DFT results

crystal & symmetry & case & theory & theoretical minimum direct energy gap [eV] & observed \\
\hline
TaRuFeAl & F$\bar{4}$3m, cubic & - & r²SCAN & 0.675 & - \\
CaSiN$_{2}$ & I$\bar{4}$2d, tetragonal & - & GGA-PBEsol & 4.178 & CaSiN2 (Pbca): optical gap 4.5 eV (at an unstated temperature, by diffuse reflectance) \\
CdGaNO (010) surface & Pca2$_{1}$, orthorhombic & 13.8 Å thin film & GGA-PBEsol & 0.760 & - \\
CsInBr2 & C2/c & (001) surface, 16.7 Å film & sX-LDA & 2.526 & - \\
Ga$_{2}$Al$_{3}$As$_{2}$Sb$_{3}$ & R3m, rhombohedral & - & HSE12s & 0.484 & - \\
SrAgTeF & P4/nmm & (100) surface, 10.7 Å film & HISS & 1.615 & - \\
ordered PbS$_{0.6}$Se$_{0.4}$ & I4/mmm, tetragonal & - & HSE & 0.770 & - \\
K$_{5}$AuP$_{2}$ (11$\bar{2}$0) surface & R$\bar{3}$m, rhombohedral & 13.9 Å thin film & HSE & 0.593 & - \\
ordered Ga$_{0.4}$Al$_{0.6}$N & I4/mmm, tetragonal & - & HSE & 4.341 & Ga0.4Al0.6N (alloy, wurtzite, P63mc): band gap 4.72 eV (film, 295 K, optical transmission) \\
SrHF (101) surface & P4/nmm, tetragonal & 13.3 Å thin film & HSE & 4.190 & - \\
TiPtO$_{4}$ (110) surface & I4$_{1}$md, tetragonal & 13.8 Å thin film & r²SCAN & 0.741 & - \\
Na$_{2}$PtS$_{2}$ (010) surface & Immm, orthorhombic & 9.9 Å thin film & HSE & 1.458 & - \\